We ran MACE-MPA-0 (machine-learned potential) on Ni2CuIn3 [Cmmm] and found that its volume is 18 Å³ per atom.
When AuCuS [Cmcm] is calculated with MACE-MPA-0 (machine-learned potential), the volume is 19 Å³ per atom.
In the lab, unstrained CdSe (P63mc) shows a volume of 28.05 Å³/atom (diffraction). When CdSe [R3m] (-1% uniaxial strain along [1-100]) is calculated with Stillinger-Weber (force field), the volume is 28 Å³ per atom.
When LiHfIrSn [F-43m] is calculated with r2SCAN, the volume is 17 Å³ per atom.
When Rb2SiH6 [Fm-3m] is calculated with MACE-MPA-0 (machine-learned potential), the volume is 15 Å³ per atom.
We ran HSE06 on Sr2ScSbO6 [C2/m] and found that its volume is 13 Å³ per atom.
We ran PBEsol on Y2Rh [Fm-3m] and found that its volume is 25 Å³ per atom.
We ran SevenNet-0 (machine-learned potential) on LiBiS2 [R-3m] (+1.5% biaxial strain in the (0001) plane) and found that its volume is 22 Å³ per atom.
We ran r2SCAN+D3(BJ) on CsAlTe2 [C2/c] and found that its volume is 40 Å³ per atom.
We ran r2SCAN on Nb2Ru [P-3m1] (at 6 GPa) and found that its volume is 16 Å³ per atom.
We ran PBEsol on La3Y2LuSb3Bi3 [Cm] and found that its volume is 32 Å³ per atom.
When Ni2CuAl2 [P3m1] is calculated with HSE06, the volume is 13 Å³ per atom.
When Sb4Se4Br3Cl [P3m1] is calculated with HSE06+D3, the volume is 30 Å³ per atom.
When InAl2NAs2 [P3m1] (-3% biaxial strain in the (0001) plane) is calculated with PBEsol, the volume is 19 Å³ per atom.
When chalcopyrite-type ZnSnSb2 (-2% uniaxial strain along [110]) is calculated with HSE06, the volume is 31 Å³ per atom.
When Sc3Se2S [Immm] is calculated with HSE12s, the volume is 19 Å³ per atom.
Experiment gives BaSnO3 (Pm-3m) a volume of 13.87 Å³/atom (diffraction). When BaSnO3 [Cmcm] is calculated with r2SCAN, the volume is 15 Å³ per atom.
We ran rVV10 on In4TeSe2S [Cm] (-3% biaxial strain in the (100) plane) and found that its volume is 30 Å³ per atom.
We ran PBEsol on MgCdTe2 [P-4m2] and found that its volume is 34 Å³ per atom.
When NbNi2 [Fmmm] is calculated with PBEsol (remark: doubtful: it relaxed to a cell whose proportions differ from the given one's by over 8%), the volume is 13 Å³ per atom.
We ran SevenNet-l3i5 (machine-learned potential) on CaSe [P63/mmc] and found that its volume is 27 Å³ per atom.
When YNiHgGe2 [I-4m2] (+2.25% biaxial strain in the (001) plane) is calculated with WC, the volume is 19 Å³ per atom.
When LaAlIn2O6 [R-3] is calculated with TM, the volume is 14 Å³ per atom.
When MgGeO3 (R-3) is measured, the volume is 9.67 Å³/atom (diffraction). When ilmenite-type MgGeO3 is calculated with LDA, the volume is 10 Å³ per atom.